DFT-PBEsol predicts that CuLaOS (R3m, No. 160) has an average volume per atom of 22.0 Å^3/atom. In the lab, CuLaOS (P4/nmm) shows a volume of 17.00 Å³/atom (diffraction).
DFT-r2SCAN gives the (110) Hg3Se4Sn surface (Pmn2_1, No. 31) (slab thickness = 11.4 Å) an IP of 4.92 eV.